Compound	Space group	Functional	Remark	Result	observed
CsInTe$_2$	C2/c, #15	r2SCAN	-	formation energy -0.9 eV/atom	-
Be$_3$Mn$_4$Si$_3$O$_{12}$S	P$\bar{4}$3n, #218	r²SCANh	-	calculated band gap 4.4 eV	-
dicobalt boride	I4/mcm, #140	optB88-vdW	-	spin moment of Co 1.03 μB	ordered moment = 0.764 μB (for Co, saturation magnetization)
sulvanite copper niobium selenide	P$\bar{4}$3m, #215	revPBE+D3	-	volume 21 Å³/atom	-
pyrite-type ruthenium(IV) oxide	-	MS2	-	lattice constant a 4.836 Å	a = 4.859 Å (time-of-flight neutron powder diffraction)
La2Ti2O7	P21	optB88-vdW	-	volume 13 Å³/atom	volume = 12.65 Å³/atom (diffraction)
rocksalt lithium chloride	-	vdW-DF3-opt2	without LO-TO splitting	highest zone-center phonon 204 cm-1	LiCl (Fm-3m): highest zone-centre phonon = 201 cm⁻¹ (film, far-infrared transmission)
tungsten oxytetrachloride	I4, #79	r²SCAN+rVV10	-	formation energy -1.4 eV/atom	formation enthalpy = -671 kJ/mol (298 K)
CsCl-type thallium(I) chloride	-	r²SCAN0	-	calculated band gap 3.8 eV	band gap = 3.22 eV (indirect)
beta-silver molybdate	-	r²SCAN, harmonic	without LO-TO splitting	highest zone-center phonon 866 cm-1	highest zone-centre phonon = 873 cm⁻¹ (powder, micro-Raman)
hexagonal tantalum disilicide	-	optB88-vdW	-	magnetic moment 0.0 μB/atom	-
ilmenite magnesium titanate	-	rev-vdW-DF2	-	bulk modulus 168 GPa	bulk modulus = 161 GPa (single crystal, high-pressure single-crystal X-ray diffraction)
tausonite (STO)	-	vdW-DF-cx	-	elastic constant C33 347 GPa; elastic constant C44 116 GPa; elastic constant C66 116 GPa	C44 = 120.8 GPa (cubic perovskite, single crystal, 295 K, resonant ultrasound spectroscopy)
EuTiO3	Pm-3m	r²SCANh	-	isotropic shear modulus 122 GPa; isotropic Young's modulus 303 GPa; isotropic Poisson's ratio 0.249; elastic constant C11 373 GPa; elastic constant C12 115 GPa; elastic constant C13 115 GPa	Young's modulus = 280 GPa (from the resonant ultrasound elastic moduli of Li et al.), C11 = 307.2 GPa (cubic perovskite, single crystal, 288 K, resonant ultrasound spectroscopy), C12 = 107.1 GPa (at 288 K, by resonant ultrasound spectroscopy, on a single crystal)
Heusler Co$_2$MnSn	-	OFR2	-	volume 13 Å³/atom	volume = 13.57 Å³/atom (diffraction)
Ni3S4	Fd-3m	PBEsol	-	lattice constant a 9.311 Å	a = 9.476 Å (spinel)